First-principles data

[PBE] HfAl (P-6m2): E_form = -0.20 eV per atom; vs experiment: HfAl (Cmcm): formation enthalpy = -79.79 kJ/mol (direct synthesis calorimetry)
[PBEsol] Ag2 Bi1 Hg1 (F-43m): E_form = 0.21 eV per atom
[PBEsol] Cd1 Mn2 Pd1 Sb2 (Pm) (remark: doubtful: the cells may differ in a second way, such as a distortion that only some of them made, so their differences needn't come from the stated change): E_form = 0.04 eV per atom
[MACE-MPA-0 (machine-learned potential)] cubic SbRb3: E_form = -0.34 eV per atom
[PBEsol] Fe1 Ru1 Ta2 (P4/mmm): E_form = -0.25 eV per atom
[PBE] C3 Ge2 Zn2 (R3m): E_form = 0.81 eV per atom
[PET-OMat-S (machine-learned potential)] Fe1 Ni1 Pd1 Rh1 (Pmmm): E_form = -0.03 eV per atom
[rev-vdW-DF2] B1 Ga1 N1 P1 (Pmm2): E_form = 0.44 eV per atom
[r2SCAN] O6 Sn1 Sr2 Ti1 (I4/m): E_form = -2.96 eV per atom
[PBE] SrZrO3 (R3m): E_form = -3.28 eV per atom; vs experiment: SrZrO3 (orthorhombic perovskite, Pnma): formation enthalpy = -1768 kJ/mol (powder, 298.15 K, emf third-law analysis combined with binary oxide data)
[rev-vdW-DF2] GeSi4C5 (R3m): E_form = 0.49 eV per atom
[PET-OMAD-S+D3(BJ) (machine-learned potential)] hexagonal K3Bi (P63/mmc): E_form = -0.41 eV per atom; vs experiment: formation enthalpy = -226.5 kJ/mol
[AM05] As10 Ba3 Hf3 Mg2 (Amm2) (remark: doubtful: it includes the strain energy of another functional's geometry): E_form = -0.59 eV per atom
[revPBE] Mg1 P2 Rh1 (R3m) (remark: doubtful: it includes the strain energy of another functional's geometry): E_form = -0.16 eV per atom
[PBE] Li2 Nb1 O6 Ta1 (C2/m): E_form = -2.63 eV per atom
[PET-MAD-S 1.6 (machine-learned potential)] C1 Hf2 N1 (R-3m): E_form = -1.60 eV per atom